DFT results

Crystal; Symmetry; Case; Method; Volume [A^3/atom]; measured
MgZn2O3; P-3m1; +4.5% biaxial strain in the (0001) plane; rigid-ion Morse (force field); 10; -
La2Lu2N3F3; Pm; -2% biaxial strain in the (001) plane; MACE-MPA-0 (machine-learned potential); 16; -
tetragonal Sn3HfO8; P-42m; -; r2SCAN meta-GGA; 11; -
trigonal NiCoSi; P3m1; -; DFT (PBE); 11; -
orthorhombic Sn2VSc; Pmn21; ferromagnetic; DFT (PBEsol); 21; -
MoReSe4; P-6m2; at 4.5 GPa; PBE+D3(BJ); 18; -
rhombohedral TlAgSe2; R-3m; -; DFT (PBEsol); 23; TlAgSe2 (P-31m): volume = 28.01 Å³/atom (diffraction)
3C-SiC; -; biaxial ε_∥ = -0.5%, (001) plane; PW91; 10; unstrained SiC (F-43m): volume = 10.35 Å³/atom (diffraction)